Computed values

DFT-PBE run on CaTi2O4 (space group Cmcm) finished: lattice constant a = 3.073 Å, b = 9.811 Å, c-axis lattice parameter = 10.13 Å, theoretical density = 4.345 g/cm³, nearest-neighbor distance averaged over all atoms = 2.060 Å, average distance d_avg from Ca to the 6 nearest atoms = 2.374 Å; vs observed: a = 3.136, b = 9.727, c = 9.976 Å (diffraction, on the paper's own axes)
DFT-r2SCAN run on ScInGa2Se6 (space group P-3m1), Cl substituting for Se (next to 3 Ga), 1 in 18 finished: lattice constant a = 3.981 Å, c-axis lattice parameter = 18.16 Å, mean dopant–neighbour distance over the 3 closest atoms = 2.520 Å, per-atom volume change ΔV/V0 = 0.207 %
DFT-PBEsol run on MoAlB (space group C2/c) finished: lattice constant a = 3.189 Å, b = 13.98 Å, c-axis lattice parameter = 3.090 Å
DFT-PBEsol run on Hf2ZrTiO8 (space group C222) finished: lattice constant a = 5.552 Å, b = 10.32 Å, c-axis lattice parameter = 5.561 Å, theoretical density = 6.507 g/cm³, nearest-neighbor distance averaged over all atoms = 2.000 Å, average distance d_avg from Hf to the 6 nearest atoms = 2.063 Å
DFT-PBEsol run on Fe6PtPd (space group P4/mmm) finished: lattice constant a = 5.192 Å, c-axis lattice parameter = 3.674 Å
DFT-PBEsol run on calcite-type cadmium carbonate finished: lattice constant a = 4.960 Å, c-axis lattice parameter = 16.18 Å; vs observed: a = 4.92, c = 16.296 Å (X-ray powder diffraction)
DFT-r2SCAN run on GaAl5As6 (space group P3m1) finished: lattice constant a = 4.014 Å, c-axis lattice parameter = 19.65 Å
DFT-PBEsol run on HfZr2CN2 (space group P3m1), P(C) defect, dopant: P, 25% finished: lattice constant a = 3.277 Å, c-axis lattice parameter = 7.989 Å, mean dopant–neighbour distance over the 6 closest atoms = 2.438 Å, per-atom volume change ΔV/V0 = 3.478 %
DFT-PBEsol run on TiMo3Al2C2 (space group P3m1), B(C) defect (next to 3 Mo and 3 Ti), site fraction 1/8 finished: lattice constant a = 3.011 Å, c-axis lattice parameter = 13.43 Å, mean dopant–neighbour distance over the 6 closest atoms = 2.127 Å, per-atom volume change ΔV/V0 = 0.609 %
DFT-PBEsol run on AlIn3S6 (space group R3) finished: lattice constant a = 6.436 Å, c-axis lattice parameter = 17.25 Å
DFT-PBE run on ordered Mg0.375Zn0.625O (space group Imm2), La(Mg) defect (site 2 of 3), site fraction 1/6 finished: lattice constant a = 6.724 Å, b = 7.930 Å, c-axis lattice parameter = 8.087 Å, mean dopant–neighbour distance over the 4 closest atoms = 2.275 Å, per-atom volume change ΔV/V0 = 4.751 %
DFT-PBEsol run on GdScFe4 (space group F-43m) (remark: not the ground state) finished: lattice constant a = 6.987 Å
DFT-PBE run on NiN2O6 (space group Pa-3) finished: lattice constant a = 7.500 Å; vs observed: a = 7.31 Å (diffraction)
DFT-PBE run on BaSr2Ti3O9 (space group P-3m1) finished: lattice constant a = 5.614 Å, c-axis lattice parameter = 6.870 Å, theoretical density = 5.314 g/cm³, nearest-neighbor distance averaged over all atoms = 2.143 Å, average distance d_avg from Ti to the 6 nearest atoms = 1.984 Å
DFT-PBE run on Mg2CdZn2O5 (space group R3m) finished: lattice constant a = 3.323 Å, c-axis lattice parameter = 41.23 Å
rev-vdW-DF2 run on CrSe2 (space group P63/mmc), under +1% of biaxial strain in the (0001) plane finished: lattice constant a = 3.227 Å, c-axis lattice parameter = 12.69 Å
DFT-r2SCAN run on ordered CdS0.2Se0.8 (space group Imm2) finished: lattice constant a = 4.301 Å, b = 21.52 Å, c-axis lattice parameter = 6.076 Å, theoretical density = 5.375 g/cm³, nearest-neighbor distance averaged over all atoms = 2.611 Å, minimum nearest-neighbour distance = 2.553 Å
DFT-PBEsol run on MgIn2TiN4 (space group P-6m2) finished: lattice constant a = 3.516 Å, c-axis lattice parameter = 9.807 Å, theoretical density = 5.659 g/cm³, nearest-neighbor distance averaged over all atoms = 2.067 Å, minimum nearest-neighbour distance = 2.030 Å
DFT-PBE run on willemite-II silicon nitride, Ga(Si) defect, dopant: Ga, 8.33% finished: lattice constant a = 6.536 Å, mean dopant–neighbour distance over the 4 closest atoms = 1.919 Å, per-atom volume change ΔV/V0 = 2.244 %
DFT-PBEsol run on Fe2CoNi (space group P4/mmm) finished: lattice constant a = 2.480 Å, c-axis lattice parameter = 21.03 Å
DFT-PBE run on thallium iodide (TlI) (space group I4/mmm), Zn(Tl) defect, +1% biaxial strain in the (001) plane, 1/16 doping finished: lattice constant a = 5.089 Å, c-axis lattice parameter = 7.039 Å, mean dopant–neighbour distance over the 6 closest atoms = 3.480 Å, per-atom volume change ΔV/V0 = -1.028 %
DFT-PBE run on MgCdZnO3 (space group P3m1) finished: lattice constant a = 3.365 Å, c-axis lattice parameter = 8.423 Å
PBE+D3(BJ) run on alpha-platinum dioxide (space group P63mc) finished: lattice constant a = 3.145 Å, c-axis lattice parameter = 8.442 Å, theoretical density = 10.43 g/cm³, nearest-neighbor distance averaged over all atoms = 2.045 Å, avg. interlayer spacing = 4.221 Å; vs observed: a = 3.1, c = 8.32 Å (powder); PtO2 (P-3m1): density = 10.2 g/cm³
DFT-PBEsol run on TiNb3Ru6Al2 (space group P-3m1) finished: lattice constant a = 4.337 Å, c-axis lattice parameter = 10.67 Å, theoretical density = 9.432 g/cm³, nearest-neighbor distance averaged over all atoms = 2.646 Å, minimum nearest-neighbour distance = 2.636 Å